When Sr2TiO4 (I4/mmm) is measured, the highest zone-centre phonon is 578 cm⁻¹ (powder, Raman).
Q: What does SCAN give for Ruddlesden-Popper Sr2TiO4 (remark: without LO-TO splitting)?
A: The top optical phonon is 573 cm⁻¹.

As measured, CaTe (Fm-3m) has a formation enthalpy of -1.41 eV/atom (NaCl type, 298 K).
Q: What does revTPSS give for rocksalt CaTe?
A: The energy of formation is -1.75 eV per atom.

Measurements on PtPb (P63/mmc) find a formation enthalpy of -69 kJ/mol, or -0.36 eV per atom (give or take 0.034, by direct synthesis calorimetry).
Q: What does MS2 give for hexagonal PtPb?
A: The energy of formation is -0.21 eV per atom.

Q: What does optB86b-vdW give for C14 Laves phase TaFe2?
A: The spin moment of Ta is 0.08 μB and the spin moment of Fe is 1.06 μB.

Experiment gives RhAl (Pm-3m) a formation enthalpy of -212.7 kJ/mol, or -1.102 eV/atom (powder, direct synthesis calorimetry).
Q: What does B3LYP give for B2 RhAl?
A: The energy of formation is -1.35 eV per atom.

As measured, In2BP3O12 (P63/m) has a volume of 12.42 Å³/atom (293 K, diffraction).
Task: estimate the PBE0 result for In2BP3O12 [P6_3/m, hexagonal].
Answer: volume 12.8 Å³ per atom

Task: estimate the r2SCAN meta-GGA result for TaV2 Laves phase [Fd-3m, cubic].
Answer: cohesive energy 5.89 eV per atom

Task: estimate the GGA-PBEsol result for rocksalt LaS (remark: the same as its TO mode, since it is a metal in this method).
Answer: LO phonon at Γ 268 cm⁻¹

Experiment gives KVO3 (Pbcm) a volume of 15.87 Å³/atom (diffraction).
Q: What does r2SCAN+rVV10 give for KVO3 [Pbcm, orthorhombic]?
A: The volume is 15.2 Å³ per atom.

Measurements on Cu3N (Pm-3m) find a formation enthalpy of 74.4 kJ/mol (D0_9, 298.15 K).
Task: estimate the DFT-LDA result for anti-ReO3 Cu3N.
Answer: energy of formation 0.20 eV per atom

As measured, CaMgSiO4 (Pnma) has a volume of 12.20 Å³/atom (diffraction).
Task: estimate the r2SCAN+D3 result for monticellite (CaMgSiO4).
Answer: volume 12.0 Å³ per atom

Experiment gives Cu3VS4 (P-43m) a volume of 19.59 Å³/atom (diffraction).
Q: What does PBE0 give for sulvanite Cu3VS4 [P-43m]?
A: The volume is 20.3 Å³ per atom.

Task: estimate the GGA-PBEsol result for CeCoIn5 [P4/mmm, tetragonal].
Answer: elastic constant C33 141 GPa, elastic constant C44 42.6 GPa and elastic constant C66 50.8 GPa

Task: estimate the r2SCAN with independent particles and HSE06's gap, at long wavelengths result for cubic BaZrO3 [Pm-3m, cubic] (at the r2SCAN geometry).
Answer: refractive index 2.03 and birefringence 0.000

Experiment gives Sm4GaSbS9 (Aea2) a band gap of 2.23 eV (orthorhombic).
Task: estimate the G0W0 and the Bethe-Salpeter equation, for the lowest exciton, which may be dark or indirect result for Sm4GaSbS9 [Aea2, orthorhombic] (at the r2SCAN geometry) (remark: 4f levels left out).
Answer: calculated optical gap 3.17 eV

Task: estimate the r2SCANh result for Li2Pt3B [P4_332, cubic].
Answer: energy of formation -0.64 eV per atom

Q: What does BEEF-vdW give for gadolinium orthoferrite (GdFeO3)?
A: The spin moment of Gd is 6.82 μB and the spin moment of Fe is 3.64 μB.

Task: estimate the r2SCANh result for Bi2Ge3O9 [P6_3/m, hexagonal].
Answer: isotropic shear modulus 35.7 GPa, isotropic Young's modulus 86.4 GPa, isotropic Poisson's ratio 0.209, elastic constant C11 111 GPa, elastic constant C12 14.7 GPa and elastic constant C13 29.7 GPa

Measurements on BiOBr (P4/nmm) find a = 3.926, c = 8.103 Å (PbFCl type, 298 K).
Q: What does r2SCAN meta-GGA give for PbFCl-type BiOBr?
A: The lattice constant c is 8.536 Å.

Experimentally, Bi2O2Se (I4/mmm) has a volume of 18.49 Å³/atom (diffraction).
Q: What does MS2 give for Bi2O2Se [I4/mmm, tetragonal]?
A: The volume is 18.3 Å³ per atom.

Q: What does optB86b-vdW give for BaTiSi3O9 [P-6c2]?
A: The isotropic shear modulus is 57.0 GPa, the isotropic Young's modulus is 147 GPa, the isotropic Poisson's ratio is 0.288, the elastic constant C11 is 185 GPa, the elastic constant C12 is 66.6 GPa and the elastic constant C13 is 81.6 GPa.

Q: What does GGA-PBEsol give for Pd2ZrGa [Fm-3m, cubic]?
A: The energy of formation is -0.76 eV per atom.

In experiments on MgTiO3 (R-3), a = 5.054, c = 13.905 Å (geikielite, powder, 298 K, after cooling from 890 C, X-ray diffraction).
Q: What does HSE06+D3 give for geikielite (MgTiO3)?
A: The lattice constant a is 5.004 Å and the lattice constant c is 13.707 Å.

In experiments on AlAs (F-43m), the highest zone-centre phonon is 363 cm⁻¹ (zinc blende, Raman).
Task: estimate the LAK result for zinc-blende AlAs [F-43m] (remark: without LO-TO splitting).
Answer: top optical phonon 362 cm⁻¹

Task: estimate the PBE+D3 result for scheelite-type SrWO4.
Answer: electronic permittivity 3.52

In experiments on GdIr2 (Fd-3m), the volume is 17.93 Å³/atom (diffraction).
Q: What does vdW-DF2 give for GdIr2 [Fd-3m, cubic]?
A: The volume is 19.9 Å³ per atom.

Task: estimate the optB86b-vdW result for α-SeO2.
Answer: calculated least direct gap 3.66 eV

Experimentally, Pb4(BO3)2(SO4) (P21/c) has a volume of 14.55 Å³/atom (294 K, diffraction).
Task: estimate the GGA-PBE result for Pb4(BO3)2(SO4) [P2_1/c, monoclinic].
Answer: volume 15.6 Å³ per atom

Experimentally, Bi12TiO20 (I23) has a band gap of 3.1 eV (sillenite, single crystal).
Task: estimate the HSE06 with spin-orbit coupling result for sillenite Bi12TiO20 (at the r2SCAN geometry).
Answer: calculated band gap 3.22 eV

Measurements on LaPt (Cmcm) find a formation enthalpy of -199 kJ/mol (298 K, high temperature calorimetry).
Task: estimate the r2SCAN meta-GGA result for LaPt [Cmcm, orthorhombic].
Answer: energy of formation -1.27 eV per atom

Task: estimate the r2SCANh result for monoclinic Al2Mo3O12.
Answer: energy of formation -2.44 eV per atom

When BaMnO3 (P63mc) is measured, the highest zone-centre phonon is 660 cm⁻¹ (single crystal, 295 K, Raman).
Q: What does PBEsol, harmonic, on the crystal relaxed again in that give for BaMnO3 [P6_3mc, hexagonal] (remark: without LO-TO splitting)?
A: The top optical phonon is 666 cm⁻¹.